DFT results

Within PBEsol, ordered Ga0.5Al1.5S3 (R-3, rhombohedral) is found to have a calculated smallest valence-to-conduction band gap at the same k-point of 1.345 eV.
Within PET-OMat-S (machine-learned potential), Bi2CaMg2 (P-3m1, trigonal) (remark: without LO-TO splitting) is found to have an ω_max(Γ) of 224 cm-1.
IrPtO4 (P-3m1) (-1.6% biaxial strain in the (0001) plane) was studied in PBE+D3(BJ) (remark: doubtful), where its strain energy equals 8.512 meV/atom.
Within PBE, CaMnO2 (C2/m, monoclinic) (-2.4% (001) biaxial strain) is found to have a lattice parameter a of 5.569 Å, a cell length b of 3.223 Å, a length of lattice vector c of 5.705 Å, a density of 4.364 g cm⁻³, an average nearest-neighbor distance ⟨dNN⟩ of 2.270 Å and a shortest Mn nearest-neighbour distance of 2.248 Å.
Within vdW-DF-cx, PHF2 (P212121) (-1.5% biaxial strain in the (001) plane) is found to have a strain energy of 0.743 meV/atom and a mean in-plane stress σ∥ (positive = tensile) of -0.673 GPa.
Within PBEsol, MgNb3 (Pm-3m) is found to have a density of 7.068 g cm⁻³, an average nearest-neighbor distance ⟨dNN⟩ of 2.931 Å, a lattice parameter a of 4.144 Å and a minimum pair distance r_min around Nb sites of 2.931 Å.
Within PBEsol, AlIn2N5Sc2 (R3m, rhombohedral) (-1.5% axial strain in the [0001] direction) is found to have a lattice parameter a of 3.173 Å, a length of lattice vector c of 38.09 Å, a density of 6.248 g cm⁻³, an average nearest-neighbor distance ⟨dNN⟩ of 2.208 Å, a shortest In nearest-neighbour distance of 2.273 Å and a maximum distance from In to its first-shell neighbors of 2.312 Å.
Within PBEsol, Suzuki-type Cl8MnNa6 (+1.5% axial strain in the [110] direction) is found to have a density of 2.269 g cm⁻³, an average nearest-neighbor distance ⟨dNN⟩ of 2.664 Å, a shortest Mn nearest-neighbour distance of 2.524 Å, a maximum distance from Mn to its first-shell neighbors of 2.528 Å and a mean lateral strain ε_lat of -0.400 %.
Nb2Se5 (C2/m, monoclinic) was studied in PBE, where its G_VRH equals 9.34 GPa and its VRH Young's modulus equals 24.55 GPa.
GeO3Sn (C2/m, monoclinic) (+0.75% (001) biaxial strain) was studied in vdW-DF-cx, where its electron effective mass m* equals 0.46 m_0.
Within LDA, AlInO3 (P63/mmc, hexagonal) is found to have a calculated smallest valence-to-conduction band gap at the same k-point of 2.809 eV.
C5Si4Ti (I-4m2, tetragonal) was studied in PBE, where its density equals 3.314 g cm⁻³, its average nearest-neighbor distance ⟨dNN⟩ equals 1.913 Å, its lattice parameter a equals 3.135 Å, its length of lattice vector c equals 22.46 Å and its ⟨dNN⟩ (Ti site, 4-fold coordination) equals 2.024 Å.
AlCsS2 (Fd-3m, cubic) was studied in PBEsol (remark: doubtful), where its hole effective mass (harmonic mean over directions) equals 0.906 m_0.
NZr (P63/mmc, hexagonal) (-1% axial strain in the [0001] direction) was studied in SevenNet-0 (machine-learned potential), where its V/N equals 12.6 Å3/atom. Experiment gives unstrained NZr (Fm-3m) a volume of 11.99 Å³/atom (diffraction).
ordered Na0.75Li0.25Br (P-43m, cubic) was studied in PW91, where its ΔEf equals -1.69 eV atom⁻¹.
CdSnGe2O7 (C2) (+2% uniaxial strain along [100]) was studied in LAK, where its electron effective mass m* equals 0.28 m_0.
ordered Si0.5Ge0.5 (R-3m, rhombohedral) was studied in AM05, where its stiffness matrix element C33 equals 170.9 GPa and its stiffness matrix element C44 equals 50.34 GPa.
Within PBE, rock-salt MgS (Fm-3m, cubic) is found to have a density of 2.617 g cm⁻³, an average nearest-neighbor distance ⟨dNN⟩ of 2.615 Å, a lattice parameter a of 5.230 Å and a ⟨dNN⟩ (S site, 6-fold coordination) of 2.615 Å. Measurements on it find a density of 2.66 g/cm³ (NaCl type) and a = 5.191 Å (face-centred cubic).
Within MACE-MPA-0 (machine-learned potential), SrSnHfTiO6 (F-43m) is found to have a V/N of 13.2 Å3/atom.
La2TiFeO6 (R-3) (-2% biaxial strain in the (0001) plane) was studied in PBE, where its magnetic moment per atom equals 0.40 μB per atom.
Within PBEsol, RuNiAl2 (P4/mmm) (remark: without LO-TO splitting) is found to have an ω_max(Γ) of 387 cm-1.
Within LDA, ferroelectric LiO3Ta (R3c, rhombohedral) (-0.5% axial strain in the [11-20] direction) is found to have a calculated smallest valence-to-conduction band gap at the same k-point of 3.729 eV. In experiments on unstrained LiO3Ta (R3c), the smallest direct gap is 4.9 eV (298 K).
TiPBr (P3m1) (-1.5% biaxial strain in the (0001) plane) was studied in PBE+D3(BJ), where its lattice parameter a equals 3.438 Å, its length of lattice vector c equals 5.921 Å, its density equals 4.348 g cm⁻³, its average nearest-neighbor distance ⟨dNN⟩ equals 2.472 Å, its shortest Ti nearest-neighbour distance equals 2.373 Å and its maximum distance from Ti to its first-shell neighbors equals 2.668 Å.
CHf6N5 (C2/m, monoclinic) was studied in r2SCAN, where its shortest Hf nearest-neighbour distance equals 2.225 Å and its maximum distance from Hf to its first-shell neighbors equals 2.309 Å.
GaBiO4 (P3121) was studied in PBE, where its lattice parameter a equals 5.300 Å, its length of lattice vector c equals 12.54 Å, its density equals 5.598 g cm⁻³, its average nearest-neighbor distance ⟨dNN⟩ equals 1.892 Å, its shortest Bi nearest-neighbour distance equals 2.026 Å and its maximum distance from Bi to its first-shell neighbors equals 2.039 Å.
Within SCAN, 2H-GaSb is found to have a V/N of 28.6 Å3/atom.
ordered Ge0.25Si0.75O2 (P3m1, trigonal) was studied in rigid-ion Morse (force field), where its V/N equals 17.9 Å3/atom.
InSb3S6 (R3m) was studied in PBE+D3(BJ), where its V/N equals 23.2 Å3/atom.
Within PBE, MoN2Ta (R-3m, rhombohedral) is found to have a ΔEf of -0.43 eV atom⁻¹.
Within PBEsol, AlCe2O6Ru (P4/mmm, tetragonal) is found to have a V/N of 11.1 Å3/atom.
HgS2Te2Zn3 (P3m1, trigonal) was studied in PET-MAD-S 1.6 (machine-learned potential), where its lowest optical phonon frequency at Γ (imaginary shown as negative) equals 18.51 cm-1.
Within PBEsol, Ba2O6SnZr (P4/mmm, tetragonal) is found to have an electron effective mass m* of 0.31 m_0.